{"compound": "2H-SnS2", "space_group": "P-3m1", "system": "+1.5% biaxial strain in the (0001) plane", "method": "GW (G0W0@PBE)", "remark": "doubtful: the cell may not be fully relaxed", "theoretical band gap [eV]": 1.9, "measured": "unstrained SnS2 (CdI2 type, P-3m1): band gap = 2.22 eV (single crystal, 300 K, indirect, allowed transitions, optical absorption)"}
{"compound": "SnP3", "space_group": "R-3m", "method": "WC", "theoretical band gap [eV]": 0.0}
{"compound": "AlScN2", "space_group": "No. 166", "system": "+1.6% biaxial strain in the (0001) plane", "method": "hybrid DFT (HSE06)", "theoretical band gap [eV]": 1.9}
{"compound": "ZnMgTe2", "space_group": "No. 156", "method": "DFT-PBEsol", "theoretical band gap [eV]": 1.3}
{"compound": "AlB2-type zirconium diboride", "method": "PBE+SOC", "theoretical band gap [eV]": 0.0}
{"compound": "lithium niobite (LiNbO2)", "system": "-0.75% biaxial strain in the (0001) plane", "method": "GW (G0W0@PBE)", "theoretical band gap [eV]": 2.5}
{"compound": "B1 lithium chloride", "method": "GW (G0W0@PBE)", "theoretical band gap [eV]": 9.2, "measured": "band gap = 9.4 eV (rock salt, mostly low-temperature values)"}
{"compound": "zinc blende cadmium telluride", "system": "-1% biaxial strain in the (001) plane", "method": "LAK", "theoretical band gap [eV]": 1.1, "measured": "unstrained CdTe (F-43m): band gap = 1.5 eV (bulk)"}
{"compound": "wurtzite aluminum nitride", "space_group": "No. 186", "system": "+2% biaxial strain in the (0001) plane, other dimensions held", "method": "hybrid DFT (HSE06)", "theoretical band gap [eV]": 5.0, "measured": "unstrained AlN (P63mc): band gap = 6.0 eV (direct)"}
{"compound": "ZrSiC2", "space_group": "No. 156", "method": "PW91", "theoretical band gap [eV]": 0.9}
{"compound": "bismuth oxyselenide", "space_group": "No. 139", "system": "+0.75% biaxial strain in the (001) plane", "method": "DFT-PBEsol", "theoretical band gap [eV]": 0.3}
{"compound": "rubidium bromide", "space_group": "No. 225", "system": "on the lattice of RbI", "method": "HSE06@PBE", "theoretical band gap [eV]": 5.0, "measured": "unstrained RbBr (NaCl structure, Fm-3m): band gap = 7.2 eV"}
{"compound": "oldhamite (calcium sulfide)", "method": "B3LYP", "theoretical band gap [eV]": 3.8, "measured": "band gap = 4.4 eV"}
{"compound": "antifluorite potassium selenide", "method": "DFT (LDA)", "theoretical band gap [eV]": 2.1}
{"compound": "zinc-blende BeS", "space_group": "F-43m", "method": "hybrid DFT (HSE06)", "theoretical band gap [eV]": 4.1, "measured": "band gap = 5.5 eV"}
{"compound": "cesium chloride", "space_group": "No. 194", "method": "hybrid DFT (HSE06)", "theoretical band gap [eV]": 5.7, "measured": "CsCl (CsCl type, Pm-3m): band gap = 8.3 eV (mostly low-temperature values)"}
{"compound": "SbIn", "space_group": "No. 221", "system": "on the lattice of RhIn", "method": "DFT-PBEsol", "theoretical band gap [eV]": 0.0, "measured": "unstrained SbIn (sphalerite, F-43m): band gap = 0.18 eV (at Γ)"}
{"compound": "platinum(II) sulfide", "space_group": "No. 131", "system": "-1% biaxial strain in the (001) plane", "method": "DFT-PBEsol", "theoretical band gap [eV]": 0.5, "measured": "unstrained PtS (P42/mmc): optical gap = 0.8 eV (300 K, direct)"}
{"compound": "zinc blende indium phosphide", "space_group": "No. 216", "system": "at 2 GPa", "method": "PBEsol+D3(BJ)", "theoretical band gap [eV]": 0.9, "measured": "InP (zincblende, F-43m) at ambient pressure: band gap = 1.42 eV"}
{"compound": "zinc blende gallium phosphide", "system": "at 1 GPa", "method": "DFT-PBE", "theoretical band gap [eV]": 1.6, "measured": "GaP (zinc blende, F-43m) at ambient pressure: band gap = 2.34 eV (10 K)"}
{"compound": "wurtzite BeTe", "space_group": "P63mc", "method": "GW (G0W0@PBEsol)", "theoretical band gap [eV]": 3.0, "measured": "BeTe (F-43m): band gap = 2.8 eV"}
{"compound": "rock-salt KBr", "space_group": "Fm-3m", "method": "LAK", "theoretical band gap [eV]": 5.1, "measured": "band gap = 7.4 eV"}
{"compound": "graphite (carbon)", "space_group": "No. 194", "system": "-3% uniaxial strain along [11-20]", "method": "DFT (LDA)", "theoretical band gap [eV]": 0.0, "measured": "unstrained C (graphite, P63/mmc): band gap = 0.0 eV (0 K)"}
{"compound": "B1 potassium fluoride", "system": "-1.5% biaxial strain in the (001) plane", "method": "PBE0@PBE", "theoretical band gap [eV]": 9.3, "measured": "unstrained KF (Fm-3m): band gap = 11.0 eV"}